formula  space group  theory  remark  result  experiment
Al1 Cr1 P2  I-42d  PBE  -  formation energy from the elements -0.20 eV per atom  -
Ba1 Cl1 F1  Pnma  the Bethe-Salpeter equation (on r²SCAN's bands)  -  S_1 exciton binding energy (BSE) 0.801 eV; first bright exciton energy above S_1 340 meV; splitting between the lowest singlet and the first non-dark singlet 340 meV; exciton singlet–triplet splitting 60.0 meV  -
Y4Bi2Se3  P-3m1  PBE  -  crystal density 5.87 g/cm^3; formation energy ΔE_cp relative to the most competing phases 112 meV atom⁻¹; atomization energy per atom 4.66 eV per atom; total density of states (TDOS) at E_F 0.16 per eV per atom  -
Cs5CuO2S  P4/mmm  r²SCAN+rVV10  -  formation energy from the elements -1.20 eV per atom  -
Al2 O3  Cmc21  r²SCAN+D4  -  atomic volume 13.0 A^3/atom  Al2 O3 (R-3c): volume 8.49 Å³/atom (diffraction)
CrV2O7  P-1  r2SCAN  the magnetic order is undecided  net magnetization 0.20 μB/atom  -
Sr1 Zn2  Imma  r2SCAN  -  formation energy from the elements -0.25 eV per atom  -
Cu2 Mg1 Sc2  Cmmm  r2SCAN  -  net magnetization 0.00 μB/atom  -
Br6 Mn1 Re1  Pnnm  r²SCAN+U  the magnetic order is undecided  net magnetization 0.00 μB/atom  -
Ca1 Si3 Sr1 Tb3  P-31m  r2SCAN  -  formation energy from the elements -0.61 eV per atom  -
Cu1 K1 Se3 Ti1  Cmcm  HSE06  -  atomic volume 23.0 A^3/atom  -
Al1 Mn2 O6 Rb1  Cm  r²SCAN+rVV10  -  bulk modulus B 76 GPa  -
VGa3  I4/mmm  PBE  -  formation energy from the elements -0.16 eV per atom  -
Na2S2O6  P321  r2SCAN  -  atomic volume 13.9 A^3/atom  -
RhPd4Pt3  R-3m  PBE  -  formation energy from the elements -0.01 eV per atom  -
Ag1 Br1  C2/m  HSE06  -  formation energy from the elements -0.47 eV per atom  Ag1 Br1 (bromargyrite, Fm-3m): formation enthalpy -100.4 kJ/mol, or -0.5203 eV/atom (298 K)